Calculated properties

Crystal; Symmetry; experiment; Method; Result
CdCrF4; I4/mcm; -; r2SCAN+U; computed electronic band gap 1.35 eV
GdPtCu2Zn2; Imm2; -; r2SCAN+rVV10; formation energy from the elements -0.51 eV atom⁻¹
RbSbO3; Pm-3m; -; r2SCANh; "density 6.61 g/cm^3; energy relative to competing phases 155 meV atom⁻¹"
caesium cyanide; R3m; -; r2SCAN+rVV10; magnetization M 0.00 μ_B/atom
lithium tetrafluoroaurate; C2/m; LiAuF4 (C2/c): volume = 12.22 Å³/atom (diffraction); r²SCAN; average volume per atom 12.8 Å^3/atom
Pa2U; P6_3mc; -; r²SCAN; average volume per atom 23.1 Å^3/atom
NbFeH3; Cmcm; -; r²SCAN; "max. atomic moment 1.58 μ_B; magnetization 0.00 T; absolute value of the spin polarization at EF 0.0 %; energy of the lowest non-ferromagnetic order relative to the ferromagnetic state -102 meV per magnetic atom"
NiTi4N3; P63/mmc; -; GGA-PBE; bulk modulus 217 GPa